DFT results

[r2SCAN] Ag2PdO3 (C2/m): ΔHf = -0.34 eV atom⁻¹
[vdW-DF3-opt2] Y2AsBr2 (P6_3/mmc): cell volume per atom = 27.9 A^3/atom
[r²SCAN+rVV10] ordered Rb0.5Li0.5NbSe2 (P-3m1): net magnetic moment μ = 0.00 μ_B/atom
[r2SCAN] scheelite-type ZrGeO4 (remark: without LO-TO splitting): top zone-centre optical mode = 785 1/cm; vs experiment: highest zone-centre phonon = 802 cm⁻¹ (powder, Raman spectroscopy)
[r²SCAN, from the Fermi surface] Mg2PbN (P6_3/mmc): mean intraband plasma frequency = 6.08 eV
[HSE06] InPS (Pnma): theoretical smallest valence-to-conduction band separation at the same k-point = 1.39 eV
[r²SCAN's bands fitted to HSE06's (with spin-orbit coupling)] sulvanite-type Cu3TaTe4, temperature: 600, bands: hse06, carriers: electrons, doping: 19: Eg used (HSE06+SOC) = 1.65 eV
[PBEsol] Sc3TiN3 (Cm), (31-1) surface: surface energy per unit area = 1.46 J/m^2
[HSE06] SrGd2O4 (Pnma) (remark: without spin-orbit coupling): assured electron density-of-states effective mass (HSE06) = 0.88 m_e, minimum vertical separation between the two lowest conduction bands near the CBM (HSE06, up to 5 eV) = 0.36 eV
[r2SCAN] MgAl4Te7 (C2), (102)-oriented surface: surface energy per unit area = 0.40 J/m^2
[full matrix elements in PBEsol, on HSE06's bands] zinc-blende AlP, carriers: holes: hole mobility μh (full matrix elements) = 100 cm2/V·s
[r²SCAN+rVV10] Ba3PCl3 (Pm-3m): cell volume per atom = 36.8 A^3/atom
[PBEsol] YOs2Ge2 (I4/mmm): shear elastic modulus = 68 GPa, E = 179 GPa
[r2SCAN] In2TiSe5 (C2/m): cell volume per atom = 26.1 A^3/atom
[r²SCAN+U] Fe4WO9 (P-1): incompressibility = 190 GPa
[PBEsol] tetragonal SnP: ΔHf = -0.06 eV atom⁻¹
[r²SCAN+rVV10] ordered Hg0.5Zn0.5BeTe2 (I-4), (100)-oriented surface: surface energy per unit area = 0.63 J/m^2
[G0W0 with spin-orbit coupling] tetragonal BaTiO3: theoretical VBM–CBM gap = 3.52 eV; vs experiment: band gap = 3.3 eV (tetragonal)
[r2SCAN] WFeSn (F-43m): cell volume per atom = 16.6 A^3/atom
[r2SCAN] HgAs2 (P4_32_12): incompressibility = 23 GPa
[r2SCAN] TlCu3S2 (Pbcn): cell volume per atom = 19.1 A^3/atom
[r²SCAN+rVV10] ordered CuInTe1.5S0.5 (C2): max. principal κL (300 K, BTE, r2SCAN) = 5.82 W/(m K)
[HSE06+D3] (SF3)(BF4) (Cmc2_1): theoretical VBM–CBM gap = 7.79 eV
[r2SCAN] IrPtSi (P4/nmm): net magnetic moment μ = 0.00 μ_B/atom